compound, symmetry, case, theory, remark, result, experiment
GaAu2BaGe, "I-4m2, tetragonal", -2.25% biaxial strain in the (110) plane, r2SCAN+SOC, -, mean atomic volume 23 A^3/atom, -
lanthanum sulfofluoride, "R-3m, rhombohedral", -, r2SCAN, -, lowest optical phonon frequency at Γ (imaginary shown as negative) 35.00 cm⁻¹; average electronic part of the relative permittivity 4.324; mean long-wavelength refractive index 2.079; birefringence n_∥ − n_⊥ relative to the optic axis 0.033, "LaSF (P4/nmm): refractive index = 2.06 (at 589 nm, middle principal value)"
Zn2LuSbSO5, "P1, triclinic", -, LDA, -, hole eff. mass (directional harmonic avg.) 0.981 m0, -
SnCuTi2, "P4/mmm, tetragonal", -, r2SCAN, -, lowest optical phonon frequency at Γ (imaginary shown as negative) 127.4 cm⁻¹, -
PdRb2Te2, "Immm, orthorhombic", -, r2SCAN, without LO-TO splitting, highest phonon wavenumber at q = 0 (without LO–TO splitting) 191 cm⁻¹, -
TaLi3Se2Te2, "Cmm2, orthorhombic", +0.75% uniaxial strain along [010], PBEsol, -, strain energy per atom 0.059 meV atom⁻¹; axial stress under uniaxial loading (tensile positive) 0.079 GPa, -
Zn5STe4, "Imm2, orthorhombic", -, PBEsol, -, lowest optical phonon frequency at Γ (imaginary shown as negative) 43.41 cm⁻¹, -
double perovskite NbLa2LiO6, -, +3% shear strain between [001] and [010], r2SCAN, -, strain energy per atom 2.434 meV atom⁻¹; shear stress σ_s 2.013 GPa, -
Ga2RaH6, "R3m, rhombohedral", -, PET-MAD-S 1.6+D3(BJ) (machine-learned potential), without LO-TO splitting, highest phonon wavenumber at q = 0 (without LO–TO splitting) 1870 cm⁻¹, -
ZnMo3, "Pm-3n, cubic", -, AM05, "doubtful: the average over energy may be far from the value at the Fermi level itself, and can even change the other way", DOS within ~0.2 eV of E_F 0.654 states/eV per atom, -
AlNaAsH, "P63mc, hexagonal", -, PBEsol+D3(BJ)-ATM, -, G_Hill 28.66 GPa; aggregate Young's modulus Y (VRH) 69.74 GPa; C11 105.6 GPa; C12 33.76 GPa; C13 19.85 GPa, -
Ir6TiZr, "P4/mmm, tetragonal", -, PBEsol, -, mean atomic volume 15 A^3/atom, -
MgLi2SiSe3S, "P1, triclinic", -, PBEsol, -, lowest optical phonon frequency at Γ (imaginary shown as negative) 68.44 cm⁻¹; average electronic part of the relative permittivity 4.838; mean long-wavelength refractive index 2.200, -
GaIn3Se2S2, "R3m, rhombohedral", +2% biaxial strain in the (0001) plane, r2SCAN+D3(BJ)-ATM, -, strain energy per atom 6.474 meV atom⁻¹; mean in-plane stress (negative in compression) 1.867 GPa, -
ZnAg2SiSSe3, "Cm, monoclinic", "-2.4% biaxial strain in the (100) plane, other dimensions held", PBEsol, -, lowest optical phonon frequency at Γ (imaginary shown as negative) 30.45 cm⁻¹, -
Mg2SbAsO6, "Cmcm, orthorhombic", -, mBEEF, -, mean atomic volume 13 A^3/atom, -
Cu3O, P-31m, at 12 GPa, HISS, doubtful, calculated minimum direct band gap 1.316 eV, -
Zr2Ti2C3, R-3m, -, PBEsol, -, bulk elastic modulus 168 GPa, -
InNi3Si2, "P6/mmm, hexagonal", -, MACE-MPA-0 (machine-learned potential), -, G_Hill 73.34 GPa; aggregate Young's modulus Y (VRH) 187.3 GPa; C11 234.0 GPa; C12 81.52 GPa; C13 86.99 GPa; C33 289.6 GPa, -
Ge2STe, Cm, +0.5% biaxial strain in the (001) plane, PET-MAD-S 1.6 (machine-learned potential), doubtful: it relaxed to a cell whose proportions differ from the given one's by over 8%, "κ_l,avg (300 K) 1.659 W m-1 K-1; Tr(κ_L)/3 at 300 K with zero isotopic mass variance 1.674 W m-1 K-1", -
Zn2HgCd2S5, "R3m, rhombohedral", -, r2SCAN+D3(BJ)+SOC, -, heat of formation -0.8 eV per atom, -
Sn2PbGeSe8, P2/m, +3% shear strain between [100] and [010], HSE06, -, calculated energy band gap 0.0 eV, -
AgRh2Ca2, "C2/m, monoclinic", -, HSE06, -, DOS within ~0.4 eV of E_F 0.371 states/eV per atom, -
SrBa2H3O3Br3, "R3, rhombohedral", -, PBEsol, "doubtful: differences from other cells or methods may come from unequal k-meshes, smearings or other settings; without LO-TO splitting", highest phonon wavenumber at q = 0 (without LO–TO splitting) 3587 cm⁻¹, -
dibismuth tetroxide, "C2/c, monoclinic", +3% uniaxial strain along [001], HSE06, -, calculated minimum direct band gap 2.296 eV; strain energy per atom 4.571 meV atom⁻¹; axial stress under uniaxial loading (tensile positive) 3.942 GPa, "unstrained BiO2 (monoclinic, C2/c): optical gap = 2.0 eV (powder, UV-Vis diffuse reflectance)"
AgMgBa, "P4/nmm, tetragonal", -, HSE06, doubtful: it includes the strain energy of another functional's geometry, heat of formation -0.2 eV per atom, -
AgAuCaGeTe4, I-4, -, r2SCAN, -, heat of formation -0.4 eV per atom, -
PbB2GeO6, "R-3, rhombohedral", -, RPA@r2SCAN, -, heat of formation -2.1 eV per atom, -
PdCa3Ba, "Pm-3m, cubic", -, AM05, -, lowest optical phonon frequency at Γ (imaginary shown as negative) 38.83 cm⁻¹, -
Zn2Cd3Te5, "R3m, rhombohedral", -, PBEsol, -, calculated minimum direct band gap 0.686 eV, "Zn0.40Cd0.60Te (alloy, F-43m): band gap = 1.84 eV (film, 4.5 K, exciton photoluminescence plus binding energy)"
InCuGeS4, "I-4, tetragonal", +3% biaxial strain in the (100) plane, HSE06, -, calculated energy band gap 2.2 eV, -
indium(II) telluride, "Fm-3m, cubic", -, r2SCAN, without LO-TO splitting, highest phonon wavenumber at q = 0 (without LO–TO splitting) 81 cm⁻¹, -